How well do first-principles methods describe wolframite-type GaTaO4?

Band gap
- calculated, r2SCAN meta-GGA: 4.09 eV
- calculated, SCAN: 4.02 eV
- calculated, DFT-LDA: 3.43 eV
- calculated, vdW-DF-cx: 3.56 eV
- calculated, DFT (PBEsol): 3.51 eV
- calculated, HSE06 hybrid DFT: 5.17 eV
- calculated, B3LYP: 5.38 eV
- calculated, mBJ: 5.08 eV
- calculated, DFT (PBE): 3.45 eV
- calculated, HSEsol: 5.22 eV
- calculated, r²SCAN+U: 4.09 eV
- calculated, an optimally tuned hybrid with spin-orbit coupling: 5.74 eV
- calculated, GW (G0W0@HSE06): 5.81 eV
- calculated, GW (G0W0@r²SCAN): 5.39 eV
- expt.: 4.61 eV (powder, diffuse reflectance)